First-principles data

La3Cu4Sn4 (space group Immm) / r²SCAN / G: 46 GPa / modulus of elasticity: 116 GPa
rhombohedral Mg4TeSe3 (space group No. 166) / r2SCAN+rVV10 / G: 44 GPa / modulus of elasticity: 106 GPa
tetragonal RuTi4O10 (space group No. 136) / r²SCAN / mean atomic volume: 10 A^3/atom
cubic Sc4P3(1 1 1) surface (space group No. 220) / r²SCAN / surface formation energy: 1.4 J/m2
orthorhombic beryllium silicon nitride (space group No. 33) / HSE / net spin moment: 0.0 μB per atom
rhombohedral W7Ba9O27 (space group No. 166) / r²SCAN / mean atomic volume: 14 A^3/atom
orthorhombic Au13AgCu8Pd2 (space group No. 35) / r²SCAN / density ρ: 15.32 g/cm^3 / energy relative to the most stable decomposition products: 5 meV per atom / E_coh: 3.69 eV atom⁻¹ / DOS at the Fermi level: 0.24 per eV per atom
hexagonal GaFe3Ge2 (space group No. 191) / r²SCAN / bulk modulus K: 127 GPa
La7Sc8ThO24 (space group Pm), species: O2 / r²SCAN / O2 release energy: 12.61 eV per molecule / first-stage gravimetric O2 release capacity: 1.6 %
monoclinic Cd7Zn2OHSe2S6Cl(0 0 1) surface (space group No. 11) / HSE06, as a correction to r2SCAN+rVV10 / HSE06 ionisation potential (IP) for the lowest-energy facet: 7.42 eV / depth of the HSE06 conduction band minimum below the vacuum level: 5.16 eV
rock-salt yttrium nitride / HSE / calculated min. direct gap: 1.54 eV / calculated fundamental gap including spin–orbit effects: 1.06 eV / density ρ: 5.87 g/cm^3 / energy relative to the most stable decomposition products: -306 meV per atom; vs experiment: smallest direct gap 1.45 eV (powder, optical absorption edge), band gap 1.5 eV, density 5.9 g/cm³ (cubic, theoretical density)
W14Os3Ir15 (space group Pm) / RPBE (remark: −0.01 eV on another face) / difference in energy of adsorption (N minus O) at the GGA-RPBE level: -0.27 eV
ScHf3Ni12 (space group Im-3m) / r²SCAN / ΔHf: -0.5 eV atom⁻¹
rhombohedral Sn5Al3Ir8Ta8Li3(0001) surface (space group No. 160) / r²SCAN (remark: may be polar) / surface formation energy: 2.0 J/m2
BaZn7Pd8F48 (space group P-1) / r2SCAN0 / density ρ: 4.86 g/cm^3 / energy relative to the most stable decomposition products: 31 meV per atom
monoclinic BeLi5NaTe4 (space group No. 15) / optB86b-vdW / density ρ: 3.61 g/cm^3 / energy relative to the most stable decomposition products: 78 meV per atom
ZrW2O8 (space group C2) / r2SCAN+rVV10 / ΔHf: -2.6 eV atom⁻¹
orthorhombic W2Li3N5 (space group No. 36) / r2SCAN+rVV10 / net spin moment: 0.0 μB per atom
tetragonal GaCoMg (space group No. 129) / r²SCAN / bulk modulus K: 76 GPa
orthorhombic AlBiO3 (space group No. 26) / r²SCAN / mean atomic volume: 12 A^3/atom
Ca8W7TeO32 (space group P-4) / r²SCAN / mean atomic volume: 13 A^3/atom
tetragonal NbTi2O6 (space group No. 136) / r2SCAN+U / calculated band gap: 0.0 eV
tetragonal GaBeCdCuTe4(1 0 2) surface (space group No. 82) / r²SCAN / surface formation energy: 0.4 J/m2
langasite-type BNGS / r²SCAN / density ρ: 5.03 g/cm^3 / energy relative to the most stable decomposition products: -14 meV per atom / E_coh: 5.93 eV atom⁻¹